Calculated properties

Task: estimate the r2SCAN result for Al2CS (I-42d).
Answer: calculated energy gap 2.07 eV

Task: estimate the DD-r2SCANH with spin-orbit coupling result for Be2Sn3Se3S3Cl4 (P-1).
Answer: calculated energy gap 2.47 eV

Task: estimate the HSE06 result for GeTeSe (P-4).
Answer: calculated energy gap 1.39 eV

Task: estimate the r2SCAN result for TiCuAg2 (P4/nmm).
Answer: calculated energy gap 0.00 eV

Q: What does HSE06 give for Ti8Ge16O47Se (P1)?
A: The calculated energy gap is 3.18 eV.

Task: estimate the DD-r2SCANH with spin-orbit coupling result for GeSb2Br2 (P-3m1).
Answer: calculated energy gap 0.87 eV

Q: What does HSE06 give for Ag15InSn7TcSe8S16 (P1)?
A: The calculated energy gap is 0.94 eV.

Task: estimate the HSE06 result for YInN2 (Pna21).
Answer: calculated energy gap 2.59 eV

Task: estimate the r2SCAN+rVV10 result for K12Cd6Te11 (Cm).
Answer: calculated energy gap 1.72 eV

Q: What does HSE06 with spin-orbit coupling give for AgScTe2 (P3m1)?
A: The calculated energy gap is 0.93 eV.

Q: What does r2SCAN give for In3GaO6 (Pna2_1)?
A: The calculated energy gap is 1.86 eV.

Q: What does r2SCAN+rVV10 give for CsNb16Si4Te16 (P4/m)?
A: The calculated energy gap is 0.00 eV.

Q: What does HSE06 give for orthorhombic barium bismuth titanate (Cmc2_1)?
A: The calculated energy gap is 4.11 eV.
When BaBi4Ti4O15 (Cmc21) is measured, the optical gap is 3.2 eV (orthorhombic Aurivillius, direct, UV-vis absorption).

Task: estimate the r2SCANh result for SrPd3O4 (Pm-3n).
Answer: calculated energy gap 0.00 eV
Experimentally, SrPd3O4 (Pm-3n) has a band gap of 0.22 eV (cubic NaPt3O4-type, ceramic, transport measurements).

Task: estimate the r2SCAN+D4 result for AgC4N3 (silver tricyanomethanide) (Ima2).
Answer: calculated energy gap 3.71 eV

Q: What does HSE06 give for Ac3Si6N11 (P4bm)?
A: The calculated energy gap is 4.57 eV.

Q: What does HSE06 give for BaBi7V8O32 (P1)?
A: The calculated energy gap is 1.35 eV.

Q: What does r2SCAN give for HoRu2B2 (Fddd) (remark: 4f levels left out)?
A: The calculated energy gap is 0.00 eV.

Task: estimate the HSE06 result for AcAs (Fm-3m).
Answer: calculated energy gap 0.44 eV

Q: What does r2SCAN+rVV10 give for Cd4SiTe6 (Cc)?
A: The calculated energy gap is 0.74 eV.

Q: What does r2SCAN give for HfTa2B2 (P4_2/mnm)?
A: The calculated energy gap is 0.00 eV.

Q: What does r2SCAN+D4 give for ZnRhTe (P-3m1)?
A: The calculated energy gap is 0.00 eV.

Task: estimate the HSE06 result for CaSnTeO6 (P-31c).
Answer: calculated energy gap 4.66 eV

Q: What does r2SCAN give for Sr3Nb4O12 (Cmmm)?
A: The calculated energy gap is 0.00 eV.